DFT results

tetragonal MoWO₆ (P4mm) (-2.4% strain along the [110] axis, no transverse cell relaxation) was studied in DFT (PBEsol) (remark: doubtful), where its electron effective mass equals 0.32 m₀.

orthorhombic SiGeO₄ (Cmmm) was studied in DFT (PBEsol), where its volume equals 8.6 Å³/atom.

Within DFT (r2SCAN), tetragonal TaMo₇ (P4/mmm) (-2.4% strain along the [110] axis, no transverse cell relaxation) is found to have a mean distance to the closest neighbouring atom of 2.719 Å, a shortest center-to-vertex distance in the Mo coordination polyhedron of 2.713 Å and a first-shell Mo bond distance (max.) of 2.736 Å.

chalcopyrite copper aluminum ditelluride (-2.25% strain along the [001] axis, no transverse cell relaxation) was studied in hybrid DFT (HSE06), where its computed E_gap equals 2.25 eV. In the lab, unstrained CuAlTe2 (chalcopyrite, I-42d) shows a band gap of 2.06 eV (300 K).

Within DFT (r2SCAN), tetragonal Eu₄Sb₂O (I4/mmm) ((001) biaxial strain, ε = +1.6%) (remark: doubtful: the average over energy may be far from the value at the Fermi level itself, and can even change the other way) is found to have a N(E) within ~0.2 eV of E_F of 0.360 states/eV per atom.

Within SevenNet-0 (machine-learned potential), monoclinic Lu₆As₃Sb₂Bi (C2/m) (remark: without LO-TO splitting) is found to have a maximum zone-center phonon frequency (no LO-TO splitting) of 180 cm⁻¹.

monoclinic fergusonite lutetium niobate (+2% strain along the [010] axis, no transverse cell relaxation) was studied in r²SCAN+SOC, where its electron effective mass equals 1.85 m₀.

Within DFT (r2SCAN), tetragonal La₂Cu₃ZnSn₄ (P-4m2) ((001) biaxial strain, ε = +0.75%) is found to have a volume of 22.0 Å³/atom.

Within GFN1-xTB (tight binding), hexagonal-diamond Ge (P63/mmc) (+3% shear strain between [0001] and [1-100]) is found to have an E(ε) − E(0) of 1.838 meV/atom and a τ of 0.806 GPa.

trigonal Ba₃SrIr₂O₉ (P-3m1) was studied in hybrid DFT (HSE06), where its computed E_gap equals 0.00 eV.

rhombohedral Zr₂PbB (R-3m) was studied in PBEsol+SOC, where its E_form equals -0.54 eV atom⁻¹.

Within PBEsol+D3(BJ), orthorhombic LiAgAl₂Sn₂Se₈ (Imm2) is found to have a computed E_gap of 0.17 eV.

Within TPSS, VPd3 (Pm-3m) (+4.5% uniaxial strain along [001], other dimensions held) is found to have a net magnetic moment μ of 0.33 Bohr magnetons per atom.

rhombohedral Bi₂Se₂Te (R3m) was studied in HSE06+D3(BJ), where its volume equals 28.8 Å³/atom. Experiment gives Bi2Se2Te (R-3m) a volume of 29.43 Å³/atom (diffraction).

Within SevenNet-l3i5 (machine-learned potential), rhombohedral PbCoC₂O₆ (R-3m) is found to have an elastic modulus C44 of 5.69 GPa and a ν (Hill average) of 0.390.

Within DFT (PBEsol), rhombohedral Pb₄Sn₃Se₂Te₅ (R3m) ((0001) biaxial strain, ε = -1.5%) is found to have an E(ε) − E(0) of 3.070 meV/atom and a mean biaxial stress (tension positive) of -1.061 GPa.

Within SevenNet-0 (machine-learned potential), Hf5C4S (R-3m) is found to have an elastic modulus C44 of 109.8 GPa, a ν (Hill average) of 0.277, a speed of sound (longitudinal, polycrystalline) of 5.470 km/s, a speed of sound (shear waves, polycrystal) of 3.037 km/s and an elastic Debye temperature θ_D of 423.4 K.

Within r²SCAN+D3(BJ), NbMoSe4 (P-3m1) (+1.5% uniaxial strain along [11-20], other dimensions held) is found to have a N(E) within ~0.4 eV of E_F of 0.383 states/eV per atom, an E(ε) − E(0) of 2.340 meV/atom and an applied uniaxial stress (σ > 0 for tension) of 2.423 GPa.

Within DFT (LDA), trigonal BiGaWO₆ (P312) is found to have a volume of 12.3 Å³/atom.

Within hybrid DFT (HSE06), tetragonal CuIn₄AlTe₈ (P-42m) is found to have a computed E_g^dir of 1.034 eV.

L12 AlCo₃ ((001) biaxial strain, ε = -1.5%) was studied in PET-OMat-S (machine-learned potential), where its volume equals 11.3 Å³/atom.

Within DFT (PBEsol), Sr2Cu2Al (R-3m) (+2.4% biaxial strain in the (0001) plane) is found to have a volume of 29.9 Å³/atom.

Within DFT (PBEsol), trigonal In₃GaPAs₃ (P3m1) ((0001) biaxial strain, ε = -0.75%) is found to have a volume of 25.8 Å³/atom.

tetragonal BaGdFe₄O₇ (I-4) was studied in MACE-MPA-0 (machine-learned potential), where its minimum optical phonon frequency ω_min at the Γ point (imaginary modes negative) equals -31.49 cm⁻¹.

Within hybrid DFT (HSE06), orthorhombic PVO₄ (Cmcm) is found to have a net magnetic moment μ of 0.33 Bohr magnetons per atom.

Pt4In3Al (I4/mmm) was studied in PET-OMAD-S (machine-learned potential) (remark: without LO-TO splitting), where its maximum zone-center phonon frequency (no LO-TO splitting) equals 275 cm⁻¹.

Within rVV10, monoclinic C₆H₉N₃S₂ (P2₁) is found to have a volume of 11.5 Å³/atom.

Within MACE-MPA-0 (machine-learned potential), AgHF2 (P63/mmc) (+2.4% biaxial strain in the (0001) plane, other dimensions held) is found to have an E(ε) − E(0) of 3.414 meV/atom and a mean biaxial stress (tension positive) of 1.427 GPa.

Within MS2, MnZrO3 (R3c) (+0.75% biaxial strain in the (0001) plane) is found to have a highest spin moment of any atom of 4.440 μ_B.

Within DFT (PBEsol), cubic strontium hexaboride (Pm-3m) (uniaxial [110] strain of -1.5%) is found to have a computed E_gap of 0.00 eV. When unstrained SrB6 (cubic hexaboride, Pm-3m) is measured, the band gap is 1.15 eV (single crystal, ARPES).

triclinic ZrTa₃Pt₂Ge₄ (P-1) was studied in SG4 (remark: doubtful: it includes the strain energy of another functional's geometry), where its energy relative to the Cm ordering equals -10.45 meV/atom.

Within DFT (LDA), C28H30O2S2 (P-1) (at 2 GPa) is found to have a harmonic average of the effective mass of holes over crystal directions of 1.855 m₀.